Calculated properties

* fluorite titanium(IV) oxide [Fm-3m]: DFT-PBEsol (remark: without LO-TO splitting) highest phonon wavenumber at q = 0 (without LO–TO splitting) 578 cm-1; vs experimental value: TiO2 (rutile, P42/mnm): highest zone-centre phonon 826 cm⁻¹ (Raman-active B2g mode)
* BiRuO3 [R3m]: MACE-MPA-0 (machine-learned potential) (remark: without LO-TO splitting) highest phonon wavenumber at q = 0 (without LO–TO splitting) 552 cm-1
* lithium tetrathiophosphate (Li3PS4) [I-42m], pressure: 2.5 GPa: DFT-PBE (remark: without LO-TO splitting) highest phonon wavenumber at q = 0 (without LO–TO splitting) 531 cm-1
* SnGeC14 [P-4m2]: GFN1-xTB (tight binding) (remark: without LO-TO splitting) highest phonon wavenumber at q = 0 (without LO–TO splitting) 1299 cm-1
* t-tellurium, uniaxial strain ∥ [11-20]: +1.5%, transverse dimensions constant: MACE-MPA-0+D3(BJ) (machine-learned potential) (remark: doubtful: it relaxed to a cell whose proportions differ from the given one's by over 8%; without LO-TO splitting) highest phonon wavenumber at q = 0 (without LO–TO splitting) 94 cm-1; vs experimental value: unstrained Te (trigonal, P3121): highest zone-centre phonon 140 cm⁻¹ (300 K, Raman scattering)
* Li16Ta2As8O [R-3]: MACE-MPA-0 (machine-learned potential) (remark: without LO-TO splitting) highest phonon wavenumber at q = 0 (without LO–TO splitting) 396 cm-1
* SrNbO3 [Pm-3m]: DFT (LDA) (remark: doubtful; without LO-TO splitting) highest phonon wavenumber at q = 0 (without LO–TO splitting) 650 cm-1
* CuAlF2Cl2 [P4mm]: DFT (LDA) (remark: doubtful; without LO-TO splitting) highest phonon wavenumber at q = 0 (without LO–TO splitting) 725 cm-1
* Na2MnCoAs2 [P-4m2]: MACE-MPA-0 (machine-learned potential) (remark: without LO-TO splitting) highest phonon wavenumber at q = 0 (without LO–TO splitting) 223 cm-1
* W3Mo4 [R3m]: EAM (force field) (remark: without LO-TO splitting) highest phonon wavenumber at q = 0 (without LO–TO splitting) 248 cm-1
* Ba2CaSn3O9 [P-3m1]: rigid-ion Morse (force field) (remark: without LO-TO splitting) highest phonon wavenumber at q = 0 (without LO–TO splitting) 831 cm-1
* InGaPAs [P3m1], +0.5% biaxial strain in the (11-20) plane: DFT-PBEsol (remark: without LO-TO splitting) highest phonon wavenumber at q = 0 (without LO–TO splitting) 334 cm-1
* purple plague (gold dialuminide) [Fm-3m]: DFT-PBE (remark: without LO-TO splitting) highest phonon wavenumber at q = 0 (without LO–TO splitting) 251 cm-1
* fluorite-type LaH2 [Fm-3m]: DFT-r2SCAN (remark: without LO-TO splitting) highest phonon wavenumber at q = 0 (without LO–TO splitting) 963 cm-1
* TiTaMoAl [F-43m]: EAM (force field) (remark: without LO-TO splitting) highest phonon wavenumber at q = 0 (without LO–TO splitting) 269 cm-1
* SrCaTi2O6 [I-42m], under +3% shear between [100] and [001]: MACE-MPA-0 (machine-learned potential) (remark: without LO-TO splitting) highest phonon wavenumber at q = 0 (without LO–TO splitting) 809 cm-1
* layered hexagonal aluminium nitride: DFT-PBE (remark: without LO-TO splitting) highest phonon wavenumber at q = 0 (without LO–TO splitting) 682 cm-1; vs experimental value: AlN (F-43m): highest zone-centre phonon 646 cm⁻¹ (film, infrared spectroscopic ellipsometry)
* ThPt2Si2 [I4/mmm], (100) biaxial strain, ε = -1.2%: DFT-PBEsol (remark: without LO-TO splitting) highest phonon wavenumber at q = 0 (without LO–TO splitting) 447 cm-1
* InAlSb2 [P3m1]: PET-OMat-S (machine-learned potential) (remark: without LO-TO splitting) highest phonon wavenumber at q = 0 (without LO–TO splitting) 290 cm-1
* W2MoO9 [Cmmm]: DFT-PBE (remark: without LO-TO splitting) highest phonon wavenumber at q = 0 (without LO–TO splitting) 937 cm-1
* TiNiGeSi [Pmn21]: PET-OMat-S (machine-learned potential) (remark: without LO-TO splitting) highest phonon wavenumber at q = 0 (without LO–TO splitting) 359 cm-1
* WMoS4, sheet, in-plane uniaxial ε = +3%, ⊥ shortest lattice translation: Stillinger-Weber (force field) (remark: without LO-TO splitting) highest phonon wavenumber at q = 0 (without LO–TO splitting) 498 cm-1
* TaWN2 [Pmm2], +3% biaxial strain in the (010) plane, other dimensions held: DFT-PBE (remark: without LO-TO splitting) highest phonon wavenumber at q = 0 (without LO–TO splitting) 530 cm-1
* CoZnTe2 [P3m1]: MACE-MPA-0 (machine-learned potential) (remark: without LO-TO splitting) highest phonon wavenumber at q = 0 (without LO–TO splitting) 199 cm-1